{"compound": "Br4Cu2LiRb", "space_group": "No. 23", "method": "MS-PBEl", "hole effective mass mh* harmonically averaged over directions [m_0]": 2.055}
{"compound": "AlBiSe", "space_group": "No. 11", "system": "under uniaxial strain of +1.2% in the [010] direction", "method": "r2SCAN+D3(BJ)", "largest Se–ligand distance in the first coordination shell [angstrom]": 2.490, "avg. transverse strain εT [%]": -0.374}
{"compound": "Al2In2N2PAs", "space_group": "Cm", "method": "DFT-PBEsol", "V/N [Å³/atom]": 18}
{"compound": "As2CaMgSr", "space_group": "No. 36", "method": "PET-OMat-S+D3(BJ) (machine-learned potential)", "formation enthalpy [eV/atom]": -1.1}
{"compound": "BeCd2Te3", "space_group": "P3m1", "system": "+1.2% biaxial strain in the (0001) plane", "method": "GLLB-SC", "calculated direct band gap [eV]": 1.909}
{"compound": "Co2GaLiO4", "space_group": "No. 121", "method": "DFT-PBEsol", "remark": "not the ground state", "Voigt–Reuss–Hill shear modulus [GPa]": 32.84, "polycrystalline Young's modulus (Hill) [GPa]": 90.06, "stiffness matrix element C11 [GPa]": 126.9, "stiffness matrix element C12 [GPa]": 100.7, "stiffness matrix element C13 [GPa]": 113.7, "stiffness matrix element C33 [GPa]": 159.7}
{"compound": "W3Fe", "space_group": "Cmmm", "method": "DFT-r2SCAN", "magnetic moment per atom [μ_B/atom]": 0.6}
{"compound": "GaPS2Se2", "space_group": "No. 5", "method": "DFT-PBEsol", "hole effective mass mh* harmonically averaged over directions [m_0]": 0.622, "Voigt–Reuss–Hill shear modulus [GPa]": 15.28, "polycrystalline Young's modulus (Hill) [GPa]": 37.38, "ν_VRH": 0.223, "longitudinal sound speed in the polycrystalline material [km/s]": 3.378}
{"compound": "Cu4InLu", "space_group": "No. 216", "method": "BEEF-vdW", "wavenumber of the lowest-lying optical phonon at the Brillouin zone centre (negative if imaginary) [cm^-1]": 101.0}
{"compound": "GeRu2", "space_group": "No. 189", "method": "DFT-HSE06", "electronic density of states near the Fermi level (within about 0.2 eV) [states/eV per atom]": 0.298}
{"compound": "NiCN2", "space_group": "R-3m", "system": "-1.5% biaxial strain in the (0001) plane", "method": "DFT-r2SCAN", "V/N [Å³/atom]": 10, "experiment": "unstrained NiCN2 (P63/mmc): volume 9.98 Å³/atom (293 K, diffraction)"}
{"compound": "Ga3NPAs", "space_group": "Imm2", "method": "DFT-r2SCAN", "bulk modulus [GPa]": 102}
{"compound": "Ba2Ca2ClSbTe2", "space_group": "No. 139", "method": "DFT-PBEsol", "Debye temperature (elastic) [K]": 203.1}
{"compound": "CdMg2Se5Zn2", "space_group": "No. 160", "system": "+0.5% isotropic strain within the (0001) plane", "method": "DD-r2SCANH", "calculated direct band gap [eV]": 2.758}
{"compound": "Ga4Al2PSb5", "space_group": "P3m1", "method": "PET-OMat-S (machine-learned potential)", "Voigt–Reuss–Hill shear modulus [GPa]": 28.85, "polycrystalline Young's modulus (Hill) [GPa]": 72.32, "stiffness matrix element C11 [GPa]": 89.79, "stiffness matrix element C12 [GPa]": 32.36, "stiffness matrix element C13 [GPa]": 22.58, "stiffness matrix element C33 [GPa]": 105.2}
{"compound": "AlCu2InS4", "space_group": "No. 121", "system": "under uniaxial strain of -1.5% in the [001] direction", "method": "mBEEF", "strain energy Es [meV per atom]": 1.153, "axial stress under uniaxial loading (tensile positive) [GPa]": -0.835}